rhombohedral ScBiSTe₂ (R3m), neutral Te on the Bi site (site 2 of 2), 30 atoms/cell by r²SCAN+rVV10+SOC -> density of states within about 0.4 eV of the Fermi energy 0.234 states/eV per atom
hexagonal SnKAs (P6₃mc) by r2SCAN -> lattice parameter along the a axis 4.141 Å, cell length c 12.80 Å; vs experiment: a = 4.102, c = 12.816 Å (diffraction)
thortveitite-type In₂Si₂O₇, N replacing O (site 2 of 3), 14.3% N substitution by HSE06@PBE (remark: doubtful) -> computed largest energy gap near the Fermi level 2.219 eV
NaCl-type NaI, (110) surface, 11.3-Å-thick slab by TPSS -> IP 5.64 eV; vs experiment: NaI (Fm-3m): ionisation energy 7.26 eV (photoelectric threshold)
monoclinic ordered Ta₁.₅Nb₁.₅C₂N (C2) by PET-OMat-S (machine-learned potential) -> bulk modulus 275 GPa
rhombohedral AlGaO₃ (R3) by SevenNet-0 (machine-learned potential) -> bulk modulus 179 GPa
cubic KBH₄ (F4̄3m) by HSE06 -> computed energy band gap 7.45 eV
rhombohedral AlScAs₂ (R3̄m), (112̄0) surface, 5.7-Å-thick slab by optB86b-vdW -> density of states within about 0.2 eV of the Fermi energy 0.499 states/eV per atom